Simulation summary

- TaNb5P6 [R3]: LAK (remark: doubtful: it includes the strain energy of another functional's geometry) formation energy -0.25 eV/atom
- wurtzite GeC: optB88-vdW (remark: doubtful: it includes the strain energy of another functional's geometry) formation energy 0.37 eV/atom
- HfTaW2Si4 [Pmmm]: DFT-HSE06 (remark: doubtful: it includes the strain energy of another functional's geometry) formation energy -0.06 eV/atom
- TiFe5B2 [Immm]: PET-OMat-S (machine-learned potential) (remark: without LO-TO splitting) highest zone-center phonon 580 cm-1
- AsSBr [P-1]: rVV10 lattice constant a 3.774 Å, lattice constant b 6.594 Å, lattice constant c 6.634 Å, density 3.998 g/cm³, mean distance to the nearest neighbour 2.536 Å
- NpP [P63/mmc]: PBEsol+SOC density of states within about 0.2 eV of the Fermi level 1.553 states/eV per atom, largest spin moment on one atom 3.170 μB, largest orbital moment on one atom, in size 2.684 μB [observed: NpP (Fm-3m): ordered moment 2.2 μB (for Np)]
- CdInSbS [R3m]: DFT-r2SCAN formation energy -0.47 eV/atom
- CsVCl6 [F-43m]: r2SCAN+SOC formation energy -1.51 eV/atom
- Sc3Mn2Pd [P4/mmm], on the lattice of Ti3Mn2Pd: DFT-r2SCAN magnetic moment 0.44 μB/atom
- MnPt2Ga [Fm-3m]: AM05 magnetic moment 1.05 μB/atom
- ordered RbO2I0.25Cl0.75 [Imm2], -1% uniaxial strain along [010]: DFT-PBEsol electron effective mass 0.86 m_e
- ordered PbS0.375Se0.5Te0.125 [P4/mmm]: SCAN+rVV10 formation energy -0.54 eV/atom
- LiCd2GaS4 [I-4]: GLLB-SC calculated smallest direct gap 3.516 eV
- LaFe2Ga [P63/mmc]: DFT-PBEsol formation energy -0.16 eV/atom
- ordered Hf0.5Ti0.5VGe [Cmmm]: PET-OMAD-S (machine-learned potential) highest zone-centre vibration of the computed cell 305.4 cm⁻¹, energy relative to the I4mm order 2.427 meV/atom
- NbMoSnC [P-3m1]: MS0 calculated band gap 0.00 eV
- face-centered cubic Rn, started as R-3m: rVV10 shear modulus (Hill average) 3.26 GPa, Young's modulus (Hill average) 8.41 GPa, elastic constant C11 9.07 GPa, elastic constant C12 5.50 GPa, elastic constant C44 4.86 GPa
- SrAg2GeS3Se [P2]: DFT-PBEsol volume 22.5 Å³/atom
- C14H20CuF12N2O2 [P2/c]: HSE03 magnetic moment 0.02 μB/atom
- ordered In0.5Ga0.5P [P3m1], +3% biaxial strain in the (0001) plane, other dimensions held: WC calculated smallest direct gap 0.238 eV [observed: unstrained In0.5Ga0.5P (alloy, F-43m): band gap 1.9 eV (298 K, direct, random alloy (disordered Ga/In))]
- ordered Ba0.75Sr0.25PdTe [C2], +1.5% biaxial strain in the (010) plane: DFT-HSE06 calculated band gap 0.69 eV
- Sb2SeS2, 2D sheet, +1.5% biaxial strain in its plane: DFT-r2SCAN hole mass (harmonic mean over directions) 0.808 m_e, energy relative to the unstrained cell 1.888 meV/atom, mean in-plane stress, positive in tension 0.493 N/m
- Mo3Te2S2 [C2/m]: DFT-PBEsol density 7.516 g/cm³, mean distance to the nearest neighbour 2.454 Å, lattice constant a 13.91 Å, lattice constant b 3.319 Å, lattice constant c 6.449 Å, β of the conventional cell 115.7 °
- URhAl [P-62m], +2.25% uniaxial strain along [0001], other dimensions held: HISS magnetic moment 0.75 μB/atom [observed: unstrained URhAl (P-62m): saturation moment per atom 0.35 μB (single crystal, 2 K, SQUID magnetometry)]
- CsMg2Cd2As3 [Pmmm]: DFT-r2SCAN electron effective mass 0.13 m_e
- ScPS4 [P-1], -2.25% biaxial strain in the (001) plane, other dimensions held: DFT (LDA) calculated smallest direct gap 1.653 eV
- Ca2CrNbO6 [C2/m]: DFT-HSE06 calculated band gap 3.40 eV
- BaCo2Cl6 [P-31m]: DFT-PBEsol formation energy -1.21 eV/atom
- Li3NbS3Se [R3m]: mTASK calculated smallest direct gap 3.841 eV
- Si6C5Sn [P3m1], at 0.5 GPa: DFT-HSE06 calculated band gap 0.00 eV
- CrZn12 [Im-3]: PET-OMat-S (machine-learned potential) (remark: not the ground state) volume 15.5 Å³/atom
- Pd5Cu [P4/mmm]: vdW-DF3-opt1 density of states within about 0.2 eV of the Fermi level 1.817 states/eV per atom